First-principles data

As2 Ga3 Sb1 [P3m1] was studied in SevenNet-0 (machine-learned potential), where its G$_H$ equals 18.69 GPa, its VRH Young's modulus equals 49.50 GPa, its C$_{11}$ equals 75.85 GPa, its C$_{12}$ equals 34.11 GPa, its C$_{13}$ equals 30.78 GPa and its C$_{33}$ equals 78.49 GPa.

ordered Sn$_{0.125}$Si$_{0.875}$C [P3m1] was studied in PET-MAD-S 1.6 (machine-learned potential), where its G$_H$ equals 155.7 GPa, its VRH Young's modulus equals 369.7 GPa, its C$_{11}$ equals 422.9 GPa, its C$_{12}$ equals 102.5 GPa, its C$_{13}$ equals 59.64 GPa and its C$_{33}$ equals 484.8 GPa.

When C (Fd-3m) is measured, the shear modulus is 535 GPa (diamond, isotropic average), the Young's modulus is 1000 GPa (diamond), the C11 is 1079 GPa (cubic, single crystal), the C12 is 125 GPa (cubic, single crystal) and the C44 is 577.4 GPa (diamond, single crystal, Brillouin scattering). Within PBE, cubic diamond (carbon) is found to have a G$_H$ of 518.7 GPa, a VRH Young's modulus of 1114 GPa, a C$_{11}$ of 1053 GPa, a C$_{12}$ of 127.0 GPa and a C$_{44}$ of 559.6 GPa.

Within PET-OMAD-S (machine-learned potential), N8 Si5 Zr1 [F-43m] is found to have a G$_H$ of 130.0 GPa, a VRH Young's modulus of 338.0 GPa, a C$_{11}$ of 377.2 GPa, a C$_{12}$ of 234.3 GPa and a C$_{44}$ of 193.9 GPa.

Ag1 In1 S1 Se1 [Cc] was studied in PET-OMat-S (machine-learned potential), where its G$_H$ equals 15.23 GPa, its VRH Young's modulus equals 41.25 GPa, its Poisson's ratio (Voigt–Reuss–Hill average) equals 0.354, its aggregate compressional wave velocity V$_P$ equals 3.621 km s⁻¹, its transverse acoustic velocity v$_T$ in polycrystalline form equals 1.723 km s⁻¹ and its elastic-constant Debye temperature T$_D$ equals 192.3 K.

Within MACE-MPA-0 (machine-learned potential), AuInS2 [P3m1] is found to have a G$_H$ of 4.18 GPa, a VRH Young's modulus of 12.02 GPa, a C$_{11}$ of 57.37 GPa, a C$_{12}$ of 53.55 GPa, a C$_{13}$ of 14.64 GPa and a C$_{33}$ of 35.05 GPa.

When GeTe (R3m) is measured, the shear modulus is 23.4 GPa (ultrasonic pulse-echo time of flight) and the Young's modulus is 50.9 GPa (resonant ultrasound spectroscopy at room temperature). Within PBE, rhombohedral germanium monotelluride is found to have a G$_H$ of 24.42 GPa, a VRH Young's modulus of 58.74 GPa, a C$_{11}$ of 88.43 GPa, a C$_{12}$ of 17.53 GPa and a C$_{13}$ of 17.99 GPa.

Bi2 Cd3 Pd3 [Pm] was studied in PET-OMAD-S (machine-learned potential), where its G$_H$ equals 19.43 GPa and its VRH Young's modulus equals 54.10 GPa.

CoNiAl [I4mm] was studied in SevenNet-l3i5 (machine-learned potential) (remark: doubtful: it relaxed to a cell whose proportions differ from the given one's by over 8%), where its G$_H$ equals 65.96 GPa, its VRH Young's modulus equals 175.5 GPa, its C$_{11}$ equals 250.5 GPa, its C$_{12}$ equals 121.2 GPa, its C$_{13}$ equals 153.7 GPa and its C$_{33}$ equals 195.2 GPa.

Within AM05, Cd2 Mg1 Se3 [P6$_3$mc] is found to have a G$_H$ of 15.05 GPa, a VRH Young's modulus of 40.84 GPa, a C$_{11}$ of 68.98 GPa, a C$_{12}$ of 40.02 GPa and a C$_{13}$ of 34.19 GPa.

Mo1 S9 W2 [Cmmm] was studied in PET-OMAD-S (machine-learned potential), where its G$_H$ equals 34.82 GPa and its VRH Young's modulus equals 90.24 GPa.

As measured, CsPbBr3 (Pm-3m) has a C44 of 2.45 GPa (at 420 K, by inelastic neutron scattering, on a single crystal). As measured, CsPbBr3 (Pnma) has a Young's modulus of 15.8 GPa. Within vdW-DF2, cubic cesium lead tribromide is found to have a G$_H$ of 8.39 GPa, a VRH Young's modulus of 22.20 GPa, a C$_{11}$ of 48.02 GPa, a C$_{12}$ of 7.45 GPa and a C$_{44}$ of 4.19 GPa.

Within MACE-MPA-0 (machine-learned potential), Hf1 Ir1 Si4 Ti2 [Pm] is found to have a G$_H$ of 55.04 GPa and a VRH Young's modulus of 145.3 GPa.

Within SevenNet-0 (machine-learned potential), Fe1 Ni1 Pd1 Rh1 [Pmmm] (remark: doubtful: it relaxed to a cell whose proportions differ from the given one's by over 8%) is found to have a G$_H$ of 57.74 GPa, a VRH Young's modulus of 155.0 GPa, a Poisson's ratio (Voigt–Reuss–Hill average) of 0.342, an aggregate compressional wave velocity V$_P$ of 4.888 km s⁻¹, a transverse acoustic velocity v$_T$ in polycrystalline form of 2.393 km s⁻¹ and an elastic-constant Debye temperature T$_D$ of 337.5 K.

Ba3 Hf2 O9 Zr1 [P4/mmm] was studied in MACE-MPA-0 (machine-learned potential), where its G$_H$ equals 92.84 GPa, its VRH Young's modulus equals 232.4 GPa, its C$_{11}$ equals 296.4 GPa, its C$_{12}$ equals 86.30 GPa, its C$_{13}$ equals 85.83 GPa and its C$_{33}$ equals 295.8 GPa.

Al1 Ga2 Sb3 [P3m1] was studied in SevenNet-0 (machine-learned potential), where its G$_H$ equals 16.59 GPa, its VRH Young's modulus equals 44.21 GPa, its C$_{11}$ equals 67.33 GPa, its C$_{12}$ equals 33.16 GPa, its C$_{13}$ equals 31.14 GPa and its C$_{33}$ equals 69.34 GPa.

Measurements on GaN (P63mc) find a shear modulus of 123 GPa (isotropic average of measured elastic constants) and a Young's modulus of 294 GPa. Within vdW-DF-C09, gallium(III) nitride (GaN) [P-6m2] (remark: doubtful: it relaxed to a cell whose proportions differ from the given one's by over 8%) is found to have a G$_H$ of 49.09 GPa, a VRH Young's modulus of 128.0 GPa, a C$_{11}$ of 380.2 GPa, a C$_{12}$ of 225.5 GPa and a C$_{13}$ of 34.59 GPa.

Cd2 Mg1 S4 Zn1 [P3m1] was studied in SevenNet-l3i5 (machine-learned potential), where its G$_H$ equals 17.83 GPa, its VRH Young's modulus equals 48.36 GPa, its C$_{11}$ equals 78.73 GPa, its C$_{12}$ equals 45.27 GPa, its C$_{13}$ equals 39.45 GPa and its C$_{33}$ equals 98.26 GPa.

Within PBEsol, KHgAs3O6 [R3] is found to have a G$_H$ of 8.06 GPa, a VRH Young's modulus of 22.11 GPa, a C$_{11}$ of 39.62 GPa, a C$_{12}$ of 26.19 GPa and a C$_{13}$ of 18.01 GPa.

HYO2 [Pmn21] was studied in PET-OMAD-S (machine-learned potential), where its G$_H$ equals 60.08 GPa, its VRH Young's modulus equals 152.8 GPa, its Poisson's ratio (Voigt–Reuss–Hill average) equals 0.272, its aggregate compressional wave velocity V$_P$ equals 6.524 km s⁻¹, its transverse acoustic velocity v$_T$ in polycrystalline form equals 3.652 km s⁻¹ and its elastic-constant Debye temperature T$_D$ equals 540.4 K.

Within PET-OMat-S (machine-learned potential), As3 Ga1 In2 [I-4m2] (using the In$_2$GaP$_3$ cell parameters) is found to have a G$_H$ of 25.14 GPa, a VRH Young's modulus of 68.91 GPa, a C$_{11}$ of 129.0 GPa, a C$_{12}$ of 57.89 GPa, a C$_{13}$ of 78.53 GPa and a C$_{33}$ of 110.5 GPa.

Mg2GeSiO6 [R3] was studied in rigid-ion Morse (force field), where its G$_H$ equals 88.37 GPa, its VRH Young's modulus equals 230.2 GPa, its C$_{11}$ equals 382.3 GPa, its C$_{12}$ equals 158.6 GPa, its C$_{13}$ equals 88.75 GPa and its C$_{33}$ equals 327.3 GPa.

B5NP4 [R3m] was studied in MACE-MPA-0 (machine-learned potential), where its G$_H$ equals 87.50 GPa, its VRH Young's modulus equals 224.5 GPa, its C$_{11}$ equals 295.9 GPa, its C$_{12}$ equals 129.1 GPa, its C$_{13}$ equals 82.49 GPa and its C$_{33}$ equals 374.5 GPa.

Experimentally, SrHfO3 (orthorhombic perovskite, Pnma) has a shear modulus of 87.9 GPa (ceramic, 298 K, 91% dense, ultrasonic pulse-echo) and a Young's modulus of 220 GPa (ceramic, 298 K, 91% dense, ultrasonic pulse-echo). cubic strontium hafnium oxide [Pm-3m] was studied in PBE, where its G$_H$ equals 98.41 GPa, its VRH Young's modulus equals 245.7 GPa, its C$_{11}$ equals 343.7 GPa, its C$_{12}$ equals 72.16 GPa and its C$_{44}$ equals 79.17 GPa.